First-principles data

| Formula | Symmetry | System | Theory | Remark | Result | expt. |
|---|---|---|---|---|---|---|
| AlSi28C3 | I-43m | - | r²SCAN | - | cell volume per atom 18.1 Å³ per atom | - |
| BSeTa | R-3m, #166 | - | r2SCAN+D4 | - | cell volume per atom 15.2 Å³ per atom | - |
| Ti5VC4 | C2/m | dilute H solute | r²SCAN | - | enthalpy of solution of H substituting for C -1.41 eV; ΔH_sol(H on C site) at saturation -0.51 eV; relaxation volume of H on the C site -1.3 Å3 | - |
| Ag4Mg5 | P63/mcm, #193 | - | r²SCAN | - | magnetic moment per atom 0.00 μB/atom | - |
| CaF6Pd | R-3, #148 | - | a search for hops corrected in HSE06 (with a learned potential, which alone relaxed some or all structures) | here with no correction for the supercell's size | E_m(V_F) for 3D percolation (HSE06) 0.692 eV | - |
| Ag2HgSiTe4 | I-42m | (001) surface | r2SCAN+rVV10 | - | E_surf 0.34 J/m² | - |
| S2Sc2Te | Immm, #71 | - | r²SCAN | - | magnetic moment per atom 0.00 μB/atom | - |
| S3Sb8 | R-3m, #166 | - | r2SCAN+rVV10 | - | cell volume per atom 27.9 Å³ per atom | - |
| WC-type BRu | - | isolated Fe impurity | r²SCAN | - | Fe solution energy E_sol 0.80 eV; iron solution energy E_sol at saturation 0.98 eV; misfit volume of Fe -3.1 Å3 | - |
| perovskite O3ScSm | - | - | HSE06 | 4f levels left out | calculated minimum vertical gap between the valence and conduction bands 6.23 eV; bandgap calculated with spin–orbit coupling (SOC) 6.21 eV | O3ScSm (Pnma): band gap = 5.55 eV (film, ellipsometry) |
| PtB | R-3m | (0001) surface | r²SCAN | - | E_surf 2.24 J/m² | - |
| MgTi4N5 | Immm | - | r²SCAN | - | cell volume per atom 9.5 Å³ per atom | - |